Simulation summary

In the lab, ZnTe (P63mc) shows a band gap of 2.3 eV (nanostructure, micro-photoluminescence of single nanowires at room temperature). When hexagonal ZnTe (P6<sub>3</sub>mc, hexagonal) (+4.5% uniaxial strain along [0001]) is calculated with DFT-HSE06, the computed smallest direct gap is 1.913 eV.